DFT results

2H-SnS2 (space group P-3m1), sheet, 5 layers; DFT (LDA); calculated E$_g$ 1.2 eV [experimental value: SnS2 (P-3m1): band gap = 2.27 eV (monolayer)]
cubic BAs (space group F-43m); DFT (LDA); calculated E$_g$ 1.2 eV [experimental value: band gap = 1.83 eV (zincblende, single crystal, UV-Vis transmission)]
intermetallic SnIn (space group #12), (010) slab, d$_{slab}$ = 11.8 Å; DFT (r2SCAN); calculated E$_g$ 0.0 eV [experimental value: bulk SnIn (phase not stated): band gap = 0 eV (a metal, no gap)]
CsSrBrCl$_2$ (space group #99); hybrid DFT (HSE06); calculated E$_g$ 6.0 eV